Ga2PAs (space group P-4m2) | r2SCAN meta-GGA | calculated energy gap: 1.6 eV [observed: GaP0.5As0.5 (alloy, F-43m): band gap 2.05 eV]
W3SnSe6Te2, 2D sheet | PBE0@PBE (remark: doubtful: the step to a band edge, which was taken from another method's bands, may not hold here) | calculated minimum vertical band gap: 0.905 eV
NbLaBa2O6 (space group C2/m, #12) | GGA-PBE | volume per atom: 17 A^3/atom [observed: volume 16.10 Å³/atom (diffraction)]
SnGeTe2 (space group Pmc21, #26) | rev-vdW-DF2 | ρ_calc: 6.180 g cm⁻³ | nearest-neighbor distance averaged over all atoms: 2.839 Å | lattice constant a: 4.319 Å | lattice constant b: 4.645 Å | lattice parameter c: 11.96 Å | ⟨d⟩ from the Te site to its 3 NNs: 2.915 Å
Co3Mn (space group Pm-3m, #221) | GGA-PBEsol | elastic-constant Debye temperature T_D: 636.0 K
NbVO4 (space group Cmmm, #65) | revTPSS | magnetic moment: 0.3 μ_B/atom
SnSi2 (space group P6/mmm) | GGA-PBE | electronic density of states near the Fermi level (within about 0.2 eV): 0.549 states/eV per atom | mean carrier speed at the Fermi energy: 9.640 10⁵ m/s
Mn4PbSeTe4 (space group R3m, #160) | GGA-PBEsol | electronic density of states near the Fermi level (within about 0.2 eV): 0.583 states/eV per atom | spin polarization near E_F: -61.33 % | largest single-site spin moment (m_max): 4.331 Bohr magnetons
AlCuCs2I6 (space group Fm-3m, #225) | GGA-PBE | lattice constant a: 11.52 Å | ρ_calc: 4.855 g cm⁻³ | nearest-neighbor distance averaged over all atoms: 3.095 Å
Al3In3Au2Co2 (space group Pm, #6), (001) biaxial strain, ε_∥ = +2.4%, ε_⊥ = 0 | DFT-LDA | total energy per atom referenced to zero strain: 16.35 meV per atom | average in-plane stress (σ_xx + σ_yy)/2 (tensile > 0): 5.993 GPa
AlGa4NAs4 (space group I-4m2, #119) | r2SCAN+D3(BJ) | volume per atom: 20 A^3/atom
silicon(IV) sulfide (space group P21/c, #14), +0.5% equibiaxial strain in (100) | PET-OMAD-S+D3(BJ) (machine-learned potential) | volume per atom: 21 A^3/atom [observed: unstrained SiS2 (I-42d): volume 21.34 Å³/atom (diffraction)]
Zr5Hf2CN6 (space group Cm, #8), +1.2% equibiaxial strain in (001) | GGA-PBEsol | lattice constant a: 14.22 Å | lattice constant b: 3.256 Å | lattice parameter c: 7.840 Å | ρ_calc: 8.990 g cm⁻³ | nearest-neighbor distance averaged over all atoms: 2.260 Å | shortest Zr–X distance (X in the first shell): 2.269 Å
Al2B3P5 (space group R3m, #160) | MACE-MPA-0 (machine-learned potential) | volume per atom: 15 A^3/atom
AlInO3 (space group R3c, #161) | revPBE (remark: doubtful: it includes the strain energy of another functional's geometry) | formation energy from the elements: -2.0 eV atom⁻¹
Pd4ZrCaP4 (space group C2/m, #12) | GGA-PBEsol | electronic density of states near the Fermi level (within about 0.2 eV): 0.343 states/eV per atom
Sn3C2Ge (space group P63mc, #186), -1.5% equibiaxial strain in (0001) | r2SCAN meta-GGA | lattice constant a: 3.727 Å | lattice parameter c: 19.32 Å | ρ_calc: 6.469 g cm⁻³ | nearest-neighbor distance averaged over all atoms: 2.263 Å | shortest Sn–X distance (X in the first shell): 2.198 Å | largest Sn–ligand distance in the first coordination shell: 2.255 Å
AlGaAsSb (space group P3m1, #156) | PBE+D3 | B_0: 57 GPa
PtLiF6 (space group R-3, #148), +1.5% equibiaxial strain in (0001) | DFT-LDA | electronic density of states near the Fermi level (within about 0.2 eV): 0.963 states/eV per atom
alpha-nickel monosulfide, -1.2% equibiaxial strain in (11-20) | PET-OMat-S (machine-learned potential) | lowest q = 0 optical phonon frequency ν_opt (minus sign if imaginary): 90.22 cm⁻¹
HfPbLi2Se4 (space group Pmm2, #25) | GGA-PBEsol (remark: doubtful) | effective mass of electrons: 0.42 m_e
SiGe (space group Iba2, #45), +2.4% equibiaxial strain in (001) | GFN1-xTB (tight binding) | volume per atom: 22 A^3/atom
Au7LiO4 (space group C2/m, #12) | SevenNet-l3i5 (machine-learned potential) | volume per atom: 17 A^3/atom
In5P4As (space group Cm, #8) | GGA-PBEsol | calculated minimum vertical band gap: 0.341 eV
Zn4TeSSe2 (space group P3m1), +2% biaxial strain in the (0001) plane | PET-OMAD-S (machine-learned potential) | total energy per atom referenced to zero strain: 6.545 meV per atom | average in-plane stress (σ_xx + σ_yy)/2 (tensile > 0): 2.246 GPa
GaInSe2 (space group P-3m1, #164) | PBE+D3(BJ) | lattice constant a: 3.893 Å | lattice parameter c: 16.41 Å | ρ_calc: 5.279 g cm⁻³ | nearest-neighbor distance averaged over all atoms: 2.572 Å | shortest Ga–X distance (X in the first shell): 2.517 Å | largest Ga–ligand distance in the first coordination shell: 2.623 Å
Ge2SSe (space group P21/m, #11) | rev-vdW-DF2 | calculated energy gap: 1.0 eV [observed: Ge2SSe (alloy, Pnma): band gap 1.38 eV (polarised absorption and photoreflectance)]
ZrSi5N8 (space group Pm, #6), in the unit cell of GeSi5N8 | HSE06@PBE | calculated minimum vertical band gap: 4.526 eV
Hf2ZrPb3O9 (space group Cmmm, #65) | PBE+U (remark: doubtful) | effective mass of electrons: 0.27 m_e
SnGeSi6 (space group P-42m, #111) | GFN1-xTB (tight binding) | volume per atom: 23 A^3/atom
2H-NbLiS2, pressure: 4 GPa | GGA-PBE | lowest q = 0 optical phonon frequency ν_opt (minus sign if imaginary): 66.08 cm⁻¹ | orientationally averaged electronic relative permittivity ε_r,∞: 12.15 | direction-averaged n(0): 3.485
NbRuSr2O6 (space group C2/m, #12), +1.6% equibiaxial strain in (001) | MACE-MPA-0 (machine-learned potential) | total energy per atom referenced to zero strain: 4.295 meV per atom | average in-plane stress (σ_xx + σ_yy)/2 (tensile > 0): 3.281 GPa